{"formula": "MnFeS₃", "sg": "P2₁/m", "xc": "GGA-PBEsol", "net spin moment [μB per atom]": 0.66}
{"formula": "Pt₅NiCu₄", "sg": "P4/mmm", "xc": "HSE", "net spin moment [μB per atom]": 0.15}
{"formula": "Gd2Au2Sn", "sg": "P4/mbm", "case": "(100) surface, 3.9 Å film", "xc": "HSE", "net spin moment [μB per atom]": 3.02}
{"formula": "Ru₄CoNi₂", "sg": "Fmm2", "xc": "r²SCAN", "remark": "doubtful", "net spin moment [μB per atom]": 0.47}
{"formula": "Co3IrAl2Ga2", "sg": "Pmmm", "xc": "LDA", "net spin moment [μB per atom]": 0.00}
{"formula": "CsMnBiCl₆(11-20)", "sg": "P312", "case": "10.2-Å-thick slab", "xc": "HISS", "net spin moment [μB per atom]": 0.56}
{"formula": "HfV2SnS8", "sg": "Pm", "xc": "r2SCAN+D3(BJ)", "net spin moment [μB per atom]": 0.17}
{"formula": "Ti₂Co₃Ga", "sg": "P-3m1", "xc": "r²SCAN", "net spin moment [μB per atom]": 0.33}
{"formula": "HfVO₄", "case": "film, in (001) orientation,, film thickness ca. 10 Å, Miller indices {110} referred to the underlying tetragonal lattice", "xc": "r²SCAN", "net spin moment [μB per atom]": 0.17}
{"formula": "CoNi", "sg": "P-6m2", "xc": "GGA-PBEsol", "net spin moment [μB per atom]": 1.14, "measured": "CoNi (Fm-3m): saturation moment per atom = 1.2 μB (extrapolated to 0 K and infinite field, magnetic induction)"}
{"formula": "CrCu₈(0 0 1)", "sg": "I4/mmm", "case": "7.3-Å-thick slab", "xc": "HSE", "net spin moment [μB per atom]": 0.52}
{"formula": "B19 TiAu martensite", "xc": "r²SCAN", "net spin moment [μB per atom]": 0.57}
{"formula": "CoNi₃", "sg": "R-3m", "xc": "HSE", "remark": "doubtful: the cell isn't fully relaxed", "net spin moment [μB per atom]": 1.17, "measured": "CoNi3 (Fm-3m): saturation moment per atom = 0.9 μB (extrapolated to 0 K and infinite field, magnetic induction)"}
{"formula": "FePt₄Ni₃(1 0 0)", "sg": "I4/mmm", "case": "9.5-Å-thick slab", "xc": "r²SCAN", "net spin moment [μB per atom]": 0.96}
{"formula": "L10 FePt", "xc": "GGA-PBEsol", "net spin moment [μB per atom]": 1.59, "measured": "net moment = 1.7 μB/atom"}
{"formula": "U₂RhC₂(0 0 1)", "sg": "I4/mmm", "case": "18.5-Å-thick slab", "xc": "GGA-PBEsol", "net spin moment [μB per atom]": 0.37}